Calculations on ordered Ta0.5Nb0.5N [P-6m2, #187] with DFT (r2SCAN) yield a N(E) within ~0.2 eV of EF of 0.045 states/eV per atom.
With PBE+D3(BJ), we obtain for TaW3S6Te2 [P-6m2, #187] a calculated energy gap of 0.00 eV.
With DFT-LDA, we obtain for 3R-molybdenum disulfide ([11-20] axis strained uniaxially by +1.6%) a calculated minimum direct band gap of 1.766 eV.
When Li2CdSnS4 (Pmn21) is measured, a = 7.955, b = 6.968, c = 6.489 Å (296 K, diffraction, on the paper's own axes). Calculations on Li2CdSnS4 [Pmn21, #31] with DFT (PBEsol) yield a lattice constant a of 7.941 angstrom, a cell parameter along the b axis of 6.935 angstrom, a cell parameter along the c axis of 6.492 angstrom, a theoretical density of 3.467 g/cm³, a ⟨dNN⟩ of 2.413 angstrom and a shortest Li–neighbor distance in the first coordination shell of 2.391 angstrom.
With DFT-LDA, we obtain for ZrSi4Ge5 [R3m] a heat of formation of 0.14 eV per atom.
Calculations on Sn2PbSi5 [Cmm2, #35] with DFT (r2SCAN) yield a cell volume per atom of 25.6 Å³/atom.
Calculations on ScInN2 [P3m1] (-2% biaxial strain in the (0001) plane) with revPBE+D3(BJ)-ATM yield a static dielectric constant ε0 of 12.4.
With rSCAN, we obtain for a sheet of In3Se2S (+1.5% biaxial strain in its plane) (remark: doubtful) a CBM depth below vacuum of 4.63 eV.